With mTASK, we obtain for Ga2SeSTe (space group Cc) an onset of strong absorption (10 per μm) of 3.720 eV, a reflectance at 589 nm of 17.01 %, a refractive index at 589 nm of 2.404, an extinction coefficient at 589 nm of 0.000, a refractive index at 193 nm of 2.199 and an extinction coefficient at 193 nm of 1.478.
With PBEsol+DMFT, we obtain for CaNiSi2 (space group P63/mmc, hexagonal) a largest lasting moment of a d shell in the paramagnet of 0.018 μB, a largest instantaneous moment of a d shell of 0.934 μB and a mass enhancement of the quasiparticles of 1.041.
With r2SCAN, we obtain for K2Al3 (space group I4/mmm, tetragonal) (remark: doubtful) a hole mass (harmonic mean over directions) of 0.550 m_e.
With PBEsol, we obtain for CdSc4Sb4Se (space group R3m, rhombohedral) (on the lattice of CdAl4Sb4Se) a calculated band gap of 0.8 eV.
With PBEsol, we obtain for MgSn3 (space group Pm-3m, cubic) a volume of 25 Å³ per atom.
Calculations on C10H10O4Te2 (space group P-1) (at 1 GPa) with GW (G0W0 from r2SCAN) yield a calculated band gap of 4.4 eV.
Calculations on Co6Zn3Al2Ga (space group Cmmm, orthorhombic) (on the lattice of Ir6Zn3Al2Ga) with HSE06 yield a calculated band gap of 0.0 eV.
Calculations on Zr2W2N3 (space group C2/m, monoclinic) (-0.8% uniaxial strain along [100]) with PBEsol yield a volume of 12 Å³ per atom.
With PET-MAD-S 1.6 (machine-learned potential), we obtain for In3Al4As6Sb (space group Imm2, orthorhombic) a lowest optical phonon at the zone centre (negative if imaginary) of 37.26 cm⁻¹.
Calculations on GaPdMn2N (space group P4/mmm, tetragonal) with PET-OMat-S (machine-learned potential) (remark: not the ground state) yield a bulk modulus of 87 GPa.
With r2SCAN, we obtain for Sb4SSe5 (space group C2/m) a density of 5.208 g/cm³, a mean distance to the nearest neighbour of 2.651 Å, a lattice constant a of 18.40 Å, a lattice constant b of 4.050 Å, a lattice constant c of 7.961 Å and a β of the conventional cell of 100.8 °.
With PET-OMat-S (machine-learned potential), we obtain for AlB6Sb7 (space group R3, rhombohedral) a lowest optical phonon at the zone centre (negative if imaginary) of 106.1 cm⁻¹.
With HSE06, we obtain for Mn2Ag2AsS6 (space group C2/m, monoclinic) (spins alternating (100) planes) (remark: doubtful: it includes the strain energy of another functional's geometry) an energy relative to the ferromagnetic start of 191.6 meV per Mn atom.
With r2SCAN, we obtain for AsSnPS6 (space group R3, rhombohedral) a calculated smallest direct gap of 0.853 eV.
With r2SCAN, we obtain for CrRh3 (space group Pm-3m) a net magnetic moment of 0.4 μB per atom.
With PBEsol, we obtain for ordered Na0.25Li0.75O (space group P1, triclinic) (P1 order) (remark: doubtful: the cells may differ in a second way, such as a distortion that only some of them made, so their differences needn't come from the stated change) a volume of 10 Å³ per atom.
Calculations on A15 V3Au (+0.5% uniaxial strain along [001]) with r2SCAN yield a volume of 14 Å³ per atom. In the lab, unstrained V3Au (Pm-3m) shows a volume of 15.57 Å³/atom (diffraction).
Calculations on FeCo5Au2N2 (space group I4/mmm, tetragonal) with r2SCAN (remark: doubtful) yield a formation energy of 0.0 eV per atom.
Calculations on Co3PdGe4 (space group C2/m) with HSE12s yield a density of states within about 0.2 eV of the Fermi level of 0.245 states/eV per atom.
With CHGNet 0.3.0+D3(BJ) (machine-learned potential), we obtain for ordered Sn0.5Ge0.5O2 (space group Cmmm, orthorhombic) (-2.4% biaxial strain in the (100) plane) an energy relative to the unstrained cell of 17.87 meV/atom and a mean in-plane stress, positive in tension of -11.29 GPa.
With HSE06, we obtain for CaIn5O8 (space group F-43m) (at 15 GPa) a density of states within about 0.4 eV of the Fermi level of 0.072 states/eV per atom.
Calculations on MnPt7Si2 (space group I4/mmm, tetragonal) with WC yield a net magnetic moment of 0.4 μB per atom.
Calculations on Mo7Al (space group Fm-3m, cubic) with PET-OMat-S (machine-learned potential) yield a volume of 16 Å³ per atom.
With r2SCAN, we obtain for MnNiSn (space group F-43m, cubic) a formation energy of -0.2 eV per atom.
Calculations on Ru5Cu2Ni (space group R-3m, rhombohedral) with r2SCAN yield a density of states within about 0.2 eV of the Fermi level of 0.949 states/eV per atom, a spin polarisation near the Fermi level of 5.23 % and a largest spin moment on one atom of 1.233 μB.
Calculations on Gd2Rh3Al (space group R-3m, rhombohedral) (at 7.5 GPa) with PBEsol+U+SOC yield a net magnetic moment of 2.4 μB per atom.
Calculations on Zr3GeO8 (space group I-42m, tetragonal) (+1.2% shear strain between [001] and [110]) with HSE06 yield a mean distance to the nearest neighbour of 1.938 Å, a shortest distance from Ge to its first shell of neighbours of 1.771 Å and a longest distance from Ge to its first shell of neighbours of 1.772 Å.
Calculations on Eu2Co3RuSi4 (space group C222, orthorhombic) with PBEsol yield a calculated band gap of 0.0 eV.
Calculations on MgAl2P2 (space group P63/mmc, hexagonal) with PBEsol yield an elastic constant C44 of 34.80 GPa, a Poisson's ratio (Hill average) of 0.249, a longitudinal speed of sound in a polycrystal of 7.486 km/s, a transverse speed of sound in a polycrystal of 4.330 km/s and an elastic Debye temperature of 533.8 K.
Calculations on EuMg5Ga2 (space group Immm) with PBEsol yield a density of 3.776 g/cm³, a mean distance to the nearest neighbour of 2.776 Å, a lattice constant a of 4.332 Å, a lattice constant b of 8.210 Å, a lattice constant c of 10.21 Å and a mean distance from the Eu site to its 4 nearest neighbours of 3.195 Å.
Calculations on Ca2MgNi4Al3 (space group P-4m2, tetragonal) with PET-OMAD-S (machine-learned potential) yield a volume of 17 Å³ per atom.
With PBEsol, we obtain for ThCuPO (space group P4/nmm, tetragonal) (-2% biaxial strain in the (110) plane) a reflectance at 589 nm of 42.85 %, a refractive index at 589 nm of 4.341, an extinction coefficient at 589 nm of 1.363, a refractive index at 193 nm of 2.640 and an extinction coefficient at 193 nm of 2.087.